Computed values

La4ZnAg2Ga in R-3m, R-3m order with 100% unlike pairs
functional: PET-OMAD-S (machine-learned potential)
volume: 26 Å³/atom

monoclinic PtMoS4 in C2/m, no. 12
functional: rev-vdW-DF2
volume: 19 Å³/atom

MnIrCoSn in F-43m, +1% uniaxial strain along [110]
functional: DFT (PBEsol)
volume: 14 Å³/atom

Cu3Au-type Pt3Sn
functional: revTPSS
volume: 16 Å³/atom
observed: volume 16.00 Å³/atom (diffraction)

orthorhombic CdHg3STe3 in Pmm2, no. 25
functional: Stillinger-Weber (force field)
volume: 31 Å³/atom

rhombohedral niobium gallium carbide in R-3m, no. 166
functional: DFT (PBEsol)
volume: 14 Å³/atom

orthorhombic CI2Se4 in Pna21, no. 33, at 6 GPa
functional: HSE06+D3
volume: 24 Å³/atom

rhombohedral KRuO3 in R-3, no. 148
functional: DFT (PBEsol)
volume: 14 Å³/atom

CuBr3 in R-3m
functional: r2SCAN meta-GGA
volume: 26 Å³/atom

triclinic C8H6N2O2Te4 in P-1, no. 2
functional: rVV10
volume: 15 Å³/atom

tetragonal NiCu3Al in I4mm, no. 107, at 7.5 GPa
functional: r2SCAN meta-GGA
volume: 11 Å³/atom

orthorhombic AgBi in Cmcm, no. 63
functional: MACE-MPA-0 (machine-learned potential)
remark: doubtful: it relaxed to a cell whose proportions differ from the given one's by over 8%
volume: 25 Å³/atom